{"formula": "Ga₃O₆Sc", "sg": "No. 146", "xc": "r2SCAN meta-GGA", "magnetization M [μB per atom]": 0.0}
{"formula": "Co₄I₇PdSi₄Y₈", "sg": "No. 160", "xc": "r²SCANh", "remark": "the magnetic order is undecided", "maximum atomic magnetic moment μ_max [μB]": 1.53, "saturation magnetization [T]": 0.02, "FM stabilisation energy against the most favourable competing order [meV per magnetic atom]": -45}
{"formula": "AgCuO₄Sc₂", "sg": "No. 166", "xc": "r²SCAN+rVV10", "atomic volume [A^3/atom]": 13}
{"formula": "FeRbSe₂(010) surface", "sg": "No. 15", "case": "sites: 1", "xc": "the study of adsorption in the RPA (on RPBE's orbitals and r²SCAN+rVV10's structures)", "adsorption energy ΔE_ads of H at the random-phase approximation (RPA) level [eV]": 0.73}
{"formula": "LaWN3", "sg": "C2/c", "case": "(22-1) surface", "xc": "r2SCAN meta-GGA", "surface energy γ [J m⁻²]": 1.2}
{"formula": "Hf₁₀KLa₆S₂₀Se₆", "sg": "No. 12", "xc": "r2SCAN meta-GGA", "atomic volume [A^3/atom]": 25}
{"formula": "Ba3In2Te4", "sg": "P-3m1", "xc": "r²SCAN+rVV10", "shear modulus [GPa]": 18, "Young's modulus [GPa]": 45}
{"formula": "stannous sulfide", "sg": "No. 1", "case": "spin-restricted", "xc": "r²SCAN+rVV10", "E_f [eV per atom]": -0.5, "observed": "SnS (Pnma): formation enthalpy -100 kJ/mol"}